Computed values

TlAsI4 [Cmmm] / r²SCAN (remark: doubtful: it includes the strain energy of another functional's geometry) / E$_{form}$ -0.45 eV per atom
cobalt(II) bromide, ultrathin sheet, on the lattice of CoCl2 / r²SCAN / electron affinity 5.15 eV
InGa$_{2}$AlS$_{6}$ [R3] / LDA / hole conductivity effective mass (directional harmonic mean) 0.602 m_0
ordered Ba0.5Sr0.5HfO3 [P4/mmm] / PBE (remark: doubtful) / hole conductivity effective mass (directional harmonic mean) 1.139 m_0
CrTiHfN$_{3}$ [I4mm], +2.25% shear strain between [110] and [001] / PBEsol / net spin moment 0.35 μB/atom
WSSe [R3m] / r²SCAN / computed band-gap energy 0.95 eV [experiment: WSSe (R3m): optical gap = 1.77 eV (film, 1 layer, 295 K, micro-photoluminescence peak)]
Te$_{11}$Se [C2], -2% biaxial strain in the (001) plane / PBEsol / direction-averaged in-plane stress σ$_{ip}$ (positive for tension) -1.032 GPa
Rb$_{2}$PbCdBr$_{6}$ [P4/mmm] / PET-MAD-S 1.6 (machine-learned potential) / lowest optical-branch frequency at the BZ center (negative for an imaginary mode) -38.89 cm⁻¹
WReS$_{3}$Se [P3m1] / vdW-DF / E$_{form}$ -0.54 eV per atom
VMoSSe3 [P3m1] / r²SCAN / net spin moment 0.17 μB/atom
Fe2Pt3Co3 [P4mm] / MACE-MPA-0 (machine-learned potential) / volume 13.3 Å3/atom
AlB3As4 [P-43m], on the lattice of AlB3P4 / HSE06 / computed band-gap energy 1.35 eV
HZO [P$\bar{4}$m2], -0.8% uniaxial strain along [001] / PBE / volume 11.3 Å3/atom
MgMnOS [Cm], +2.4% uniaxial strain along [100] / PBE / net spin moment 0.00 μB/atom
CrNbF$_{6}$ [I4/mmm], +4.5% biaxial strain in the (001) plane, other dimensions held / PBE / highest spin magnetic moment among all atomic sites 3.719 μB / strain energy 41.85 meV atom⁻¹ / direction-averaged in-plane stress σ$_{ip}$ (positive for tension) 7.741 GPa
MgZnSi2O6 [Cm] / PBEsol / a 12.73 angstrom / unit-cell parameter b 2.898 angstrom / unit-cell parameter c 5.608 angstrom / ρ 3.941 g/cc / average nearest-neighbour interatomic distance 1.706 angstrom / interaxial angle β in the conventional cell 100.0 deg
Sn$_{2}$OH$_{2}$ [C2/m] / r²SCAN / hole conductivity effective mass (directional harmonic mean) 0.300 m_0
Pb2ZrRuO6 [P4mm], at 7.5 GPa / revTPSS / net spin moment 0.18 μB/atom
orthorhombic platinum monogermanide, -2% uniaxial strain along [010] / PBEsol / DOS near E$_{F}$ (about ±0.2 eV) 0.238 states/eV per atom / strain energy 1.878 meV atom⁻¹ / uniaxial stress (tension positive) -1.982 GPa
InAl3P2As2 [Pmm2] / WC / m$_{e}$* 0.29 m_0
Cu$_{6}$InSn [P4/mmm] / BLYP (remark: doubtful) / DOS near E$_{F}$ (about ±0.2 eV) 0.347 states/eV per atom
boron nitride [Fmm2], -1.2% uniaxial strain along [100] / GFN1-xTB (tight binding) (remark: doubtful) / hole conductivity effective mass (directional harmonic mean) 1.341 m_0
cobalt(II) telluride [P6$_{3}$/mmc], on the lattice of CrTe / r²SCAN / DOS near E$_{F}$ (about ±0.2 eV) 0.911 states/eV per atom / mean magnitude of the group velocity on the Fermi surface 3.205 10⁵ m/s / spin polarisation in the vicinity of the Fermi level -19.37 %
AlGa$_{2}$P$_{2}$As [I$\bar{4}$m2] / HSE06@PBE / computed minimum direct energy gap 2.203 eV